SnGe<sub>3</sub>O<sub>8</sub> (Immm, #71) / hybrid DFT (HSE06) (remark: doubtful: it includes the strain energy of another functional's geometry) / ΔE<sub>mix</sub> vs. P42/mnm GeO<sub>2</sub> and P42/mnm SnO<sub>2</sub> 42.10 meV per atom
SrGeSeO6 (P312), on the lattice of SrGeTeO6 / evGW0@r2SCAN / calculated direct band gap 5.179 eV
Al<sub>2</sub>BaO<sub>4</sub> (Ama2, #40), ε<sub>biax</sub> = +1% in the (001) plane / AM05 / calculated electronic band gap 4.04 eV [experimental value: unstrained Al2BaO4 (P63): band gap 5.8 eV (approximate)]
Cd8S5Te3 (P3m1) / Stillinger-Weber (force field) / polycrystalline shear modulus in the Voigt-Reuss-Hill approximation 28.55 GPa / E<sub>Hill</sub> 72.33 GPa / stiffness matrix element C11 87.90 GPa / stiffness matrix element C12 32.27 GPa / stiffness matrix element C13 31.04 GPa / stiffness matrix element C33 100.9 GPa
CuPt<sub>6</sub>Mg (Fm-3m, #225) / hybrid DFT (HSE06) (remark: doubtful) / average DOS within approximately ±0.2 eV of the Fermi level 0.686 states/eV per atom
In<sub>2</sub>GeS (I-42d, #122) / revPBE0 / V/N 28.3 Å³ per atom
TlYSe<sub>2</sub> (R-3m, #166) / DFT (PBEsol) / calculated electronic band gap 0.95 eV
HgGaAlTe3Se (P1) / DFT (r2SCAN) / mean clamped-ion dielectric constant 8.402 / directionally averaged long-wavelength refractive index 2.898
Pt<sub>2</sub>ScSi<sub>2</sub> (I4/mmm, #139) / DFT (r2SCAN) / average DOS within approximately ±0.2 eV of the Fermi level 0.574 states/eV per atom
NbTiMg<sub>2</sub>O<sub>6</sub> (R3, #146) / DFT (PBEsol) / ρ<sub>calc</sub> 4.480 g cm⁻³ / mean nearest-neighbour distance 1.966 Å / lattice parameter a 5.138 Å / c-axis length 13.88 Å / average Ti-site bond length (3 nearest neighbors) 1.935 Å
PdZrGe (P-62m, #189) / DFT (PBEsol) / bulk modulus K 165 GPa
LaO2 (I4/mmm) / r2SCAN+D4 / formation energy per atom -2.67 eV/atom
SrZnSi2N4 (I-4) / hybrid DFT (HSE06) / calculated electronic band gap 3.07 eV
TiZrTa2Si2 (I4mm) / DFT (r2SCAN) / V/N 17.4 Å³ per atom
SnCa<sub>8</sub>GeP<sub>2</sub> (I4/mmm, #139) / DFT (PBEsol) (remark: without LO-TO splitting) / top zone-centre optical mode 222 1/cm
alpha-FeSi<sub>2</sub>, [001] axis strained uniaxially by +1% / DFT (r2SCAN) / V/N 12.3 Å³ per atom [experimental value: unstrained FeSi2 (P4/mmm): volume 12.88 Å³/atom (diffraction)]
RhRuSr<sub>2</sub>Ge<sub>2</sub> (P-4m2, #115) / revTPSS / V/N 22.4 Å³ per atom
Ga<sub>2</sub>PdLaSi (I4mm, #107) / DFT (r2SCAN) / formation energy per atom -0.80 eV/atom
AlZn<sub>2</sub>Y<sub>4</sub>Cd (R-3m, #166) / hybrid DFT (HSE06) / formation energy per atom -0.43 eV/atom
Sn<sub>5</sub>SrTe<sub>6</sub> (C2/m, #12) / rev-vdW-DF2 (remark: doubtful: it includes the strain energy of another functional's geometry) / formation energy per atom -0.54 eV/atom
YNaAs<sub>2</sub>O<sub>7</sub> (C2, #5), [100] axis strained uniaxially by +2% / DSH / calculated direct band gap 8.181 eV
SnZn<sub>3</sub>S<sub>2</sub>Se<sub>2</sub> (Cmmm, #65) / PET-MAD-S 1.6 (machine-learned potential) / wavenumber of the lowest-lying optical phonon at the Brillouin zone centre (negative if imaginary) -116.0 1/cm
RbAu3S2 (P-3m1) / DFT (PBEsol) / Debye temperature from elastic wave velocities 96.77 K
BaSrMg4 (F-43m) / DFT (PBEsol) (remark: without LO-TO splitting) / top zone-centre optical mode 232 1/cm
Al<sub>3</sub>AgTi<sub>4</sub> (Pmmm, #47) / DFT (PBEsol) / formation energy per atom -0.31 eV/atom
GaInMg<sub>3</sub>O<sub>6</sub> (R3m, #160) / DFT (LDA) / calculated direct band gap 2.361 eV
TiZr<sub>3</sub>N (Pm-3m, #221) / SevenNet-l3i5 (machine-learned potential) / wavenumber of the lowest-lying optical phonon at the Brillouin zone centre (negative if imaginary) 91.00 1/cm
Al<sub>2</sub>Ga<sub>2</sub>PAs<sub>3</sub> (Fmm2, #42), ε<sub>biax</sub> = -1.5% in the (001) plane / r2SCAN+D4 / wavenumber of the lowest-lying optical phonon at the Brillouin zone centre (negative if imaginary) 94.54 1/cm / mean clamped-ion dielectric constant 9.196 / directionally averaged long-wavelength refractive index 3.033
ZnAgCuGeS<sub>4</sub> (I-4, #82), in the unit cell of CuAgZnSnS<sub>4</sub> / PET-OMAD-S (machine-learned potential) / wavenumber of the lowest-lying optical phonon at the Brillouin zone centre (negative if imaginary) 64.54 1/cm
PbSnSeTe (Pmc2<sub>1</sub>, #26) / HSEsol / calculated electronic band gap 0.66 eV
MnP-type NiSi / r2SCAN+rVV10 / V/N 11.8 Å³ per atom [experimental value: volume 12.15 Å³/atom (diffraction)]
CaCO<sub>3</sub> (C2/m, #12) / hybrid DFT (HSE06) / ρ<sub>calc</sub> 2.767 g cm⁻³ / mean nearest-neighbour distance 1.485 Å / lattice parameter a 6.618 Å / unit cell dimension b 5.021 Å / c-axis length 7.819 Å / conventional-cell β 112.4 ° [experimental value: CaCO3 (calcite, R-3c): density 2.71 g/cm³ (298 K)]